First-principles data

GGA-PBEsol run on orthorhombic MgAgN (Pnma), (010) surface plane, slab thickness = 5.4 Å finished: workfunction = 4.40 eV
GGA-PBEsol run on monoclinic Mg2Zn (C2/m), (001) surface plane, slab thickness = 21.3 Å finished: workfunction = 3.51 eV
GGA-PBE run on TiZr2N3 (P-3m1), (10-10) surface, 8.3 Å film finished: workfunction = 3.64 eV
PW91 run on Y2AlSi2 (Immm), (100) surface, 6.1 Å film finished: workfunction = 3.65 eV
GGA-PBEsol run on nickel monosilicide, (001)-oriented film, with a thickness of about 11 Å finished: workfunction = 4.47 eV
GGA-PBEsol run on trigonal CSi3 (P3m1), (11-20) surface plane, slab thickness = 5.1 Å finished: workfunction = 5.14 eV
PBE+rVV10L run on monoclinic SnCuO2 (Cm), isolated sheet, 2L finished: workfunction = 4.41 eV
DFT-LDA run on molybdenum monocarbide, (11-20)-oriented film, thickness ≈ 7 Å, Si substituted for the outermost C finished: workfunction = 4.98 eV
GGA-PBEsol run on cubic ZrPtSi (F-43m), (110) surface plane, slab thickness = 6.4 Å finished: workfunction = 3.96 eV
GGA-PBEsol run on FeAl (Pm-3m), (110) surface, 4.0 Å film finished: workfunction = 4.46 eV
GGA-PBE run on titanium digermanide, (010)-oriented film, thickness ≈ 11 Å, Al substituted for the outermost Ge finished: workfunction = 4.42 eV
DFT-LDA run on cubic manganese sulfide (Fm-3m), (001) surface plane, slab thickness = 7.4 Å (remark: not the ground state) finished: workfunction = 4.05 eV
GGA-PBE run on MnP-type IrSi (Pnma), (001) surface, 12.5 Å film finished: workfunction = 4.77 eV [measured: IrSi (Pnma): work function = 5.08 eV (photoemission in UHV)]
DFT-LDA run on RuCoAl2 (P4/mmm), (110) surface, 8.2 Å film finished: workfunction = 5.03 eV
GGA-PBE run on tungsten disulfide, As replacing S in a sheet, x_As = 12.5% finished: workfunction = 5.73 eV
revPBE+D3(BJ) run on hexagonal indium (P63/mmc), (10-10) surface plane, slab thickness = 5.8 Å finished: workfunction = 3.90 eV [measured: In (phase not stated): work function = 4.12 eV (polycrystal or average over low-index faces)]
r²SCAN run on NiFe, (001)-oriented film, roughly 8 Å in thickness, a {311} face of the cubic parent, outermost iron substituted with ruthenium (remark: doubtful) finished: workfunction = 4.51 eV
DFT-LDA run on yttrium monochloride, S replacing Cl in a sheet, x_S = 25% (remark: doubtful) finished: workfunction = 4.14 eV
DFT-LDA run on IrSi2, (111)-oriented film, thickness ≈ 10 Å, Ge substituted for the outermost Si finished: workfunction = 4.84 eV
DFT-LDA run on FeB-type hafnium monosilicide (Pnma), (100) surface plane, slab thickness = 13.6 Å finished: workfunction = 3.07 eV
rev-vdW-DF2 run on CuSnS2 (P4mm), sheet, 1 layer (remark: doubtful) finished: workfunction = 5.43 eV
r²SCAN run on tetragonal PdAu (P4/nmm), (100) surface plane, slab thickness = 5.7 Å finished: workfunction = 5.20 eV
GGA-PBEsol run on monoclinic tantalum diarsenide (C2/m), (110) surface plane, slab thickness = 9.5 Å finished: workfunction = 5.10 eV
DFT-LDA run on trigonal tellurium (P3221), (10-11) surface plane, slab thickness = 8.5 Å finished: workfunction = 4.85 eV [measured: Te (A8, P3121): work function = 4.73 eV (thermionic)]
r²SCAN run on orthorhombic copper diselenide (Pnnm), (100) surface plane, slab thickness = 12.7 Å finished: workfunction = 5.23 eV
GGA-PBEsol run on W (Im-3m), (110) surface, 6.7 Å film finished: workfunction = 4.93 eV [measured: work function = 5.25 eV ((110) face, clean surface)]
DFT-LDA run on MgIn2, (010)-oriented film, film thickness ca. 9 Å, Miller indices {001} in the underlying tetragonal lattice, Ga substitution at the outermost In positions finished: workfunction = 4.05 eV
r²SCAN run on orthorhombic TaNb3S8 (Cmmm), (100) surface plane, slab thickness = 4.2 Å finished: workfunction = 5.47 eV
DFT-LDA run on trigonal NiTeSe (P3m1), (11-20) surface plane, slab thickness = 5.5 Å finished: workfunction = 5.13 eV
GGA-PBE run on CrB4 (Immm), (110) surface, 4.8 Å film (remark: doubtful) finished: workfunction = 5.14 eV
rev-vdW-DF2 run on orthorhombic CoNiSi2 (Pmc21), (010) surface plane, slab thickness = 23.0 Å finished: workfunction = 4.46 eV
GGA-PBEsol run on orthorhombic CoNiGeSi (Pmc21), (010) surface plane, slab thickness = 11.7 Å finished: workfunction = 4.35 eV